crystal  symmetry  case  experimental value  method  remark  result
tetragonal Mg2GeSiAs4  I-42m, #121  -  -  PET-MAD-S 1.6 (machine-learned potential)  -  cell volume per atom 24.1 Å^3/atom
monoclinic HfW2MoSi4  Pm, #6  -  -  PBEsol  -  cell volume per atom 14.6 Å^3/atom
tetragonal MoRuNi2  I-4m2, #119  -  -  r²SCAN  -  cell volume per atom 12.5 Å^3/atom
SrTlSCl  R3m  -  -  AFQMC  -  cohesive energy of the solid 3.918 eV atom⁻¹
cubic rhenium trioxide  -  -  -  r²SCAN  -  electron-phonon interaction constant lambda 0.232; electronic mean free path ℓ at 300 K 22.93 nm
rhombohedral Au4SrAs2  R-3m, #166  -  -  r2SCAN+SOC  -  calculated band gap Eg 0.00 eV
hexagonal Ba4CuAu3  P-6m2, #187  -  -  r²SCAN  -  near-Fermi-level density of states (DOS, window half-width ≈ 0.4 eV) 0.726 states/eV per atom; largest normal-mode wavenumber at the simulation cell's Brillouin-zone center 123.2 1/cm; ΔE_mix vs. P63/mmc BaCu and P63/mmc BaAu -10.52 meV atom⁻¹
CuZnSn2Sb4  I-4  at 4.5 GPa  -  r²SCAN  -  softest optical mode frequency at q = 0 (negative if unstable) 44.08 1/cm
PbCdS2  R-3m  -  -  evGW@r2SCAN  -  calculated band gap Eg 1.59 eV
Sr3PbO4  Amm2  -  -  r2SCAN+rVV10+SOC  -  cell volume per atom 17.2 Å^3/atom
orthorhombic Mg3ZnO4  Imm2, #44  pressure: 8 GPa  -  r²SCAN  -  cell volume per atom 10.5 Å^3/atom
monoclinic Mg2Al3InO8  Cm, #8  -  -  r²SCAN  -  formation energy -2.84 eV atom⁻¹
tetragonal LaCoSb2  P4/nmm, #129  -  -  r²SCAN  -  total magnetic moment per atom 0.31 μB/atom
tetragonal BaRaTe6  P-4, #81  -  -  r²SCAN  -  K0 25 GPa
tetragonal MnGaSi  I4/mmm, #139  -  -  r²SCAN  doubtful  softest optical mode frequency at q = 0 (negative if unstable) 91.86 1/cm
tetragonal Be2SSe  P-4m2, #115  pressure: 4.5 GPa  -  PET-OMat-S+D3(BJ) (machine-learned potential)  without LO-TO splitting  highest optical phonon frequency at Γ 670 1/cm
orthorhombic Cl (chlorine)  Cmce, #64  pressure: 8 GPa  Cl (Cmce) at ambient pressure: highest zone-centre phonon = 539 cm⁻¹ (Raman spectroscopy)  rVV10  without LO-TO splitting  highest optical phonon frequency at Γ 434 1/cm
alpha-tungsten diphosphide  -  -1.5% [100] uniaxial strain  unstrained WP2 (Cmc21): band gap = 0 eV (a metal, no gap)  HSEsol  -  calculated band gap Eg 0.00 eV
InBiS4  P2/c  -  -  MACE-MPA-0 (machine-learned potential)  -  formation energy -0.20 eV atom⁻¹
Cs2RbRhF6  R-3  +2.25% shear strain between [11-20] and [0001]  -  DD-r2SCANH  -  calculated band gap Eg 8.04 eV
rhombohedral Ga7AlAs7P  R3m, #160  -  -  r2SCANh+SOC  -  calculated band gap Eg 1.56 eV
orthorhombic Mg2Cu3Zn3  Amm2, #38  -  -  PET-MAD-S 1.6 (machine-learned potential)  -  softest optical mode frequency at q = 0 (negative if unstable) 66.23 1/cm
trigonal Au2In2Sb  P-3m1, #164  -1.5% [11-20] uniaxial strain  -  HSE06  without LO-TO splitting  highest optical phonon frequency at Γ 136 1/cm
Sr2Bi2O7  Imma  +1% biaxial strain in the (010) plane  -  HSE06  -  calculated smallest valence-to-conduction band gap at the same k-point 1.803 eV; strain energy 1.915 meV atom⁻¹; avg. in-plane stress (+ = tension) 2.039 GPa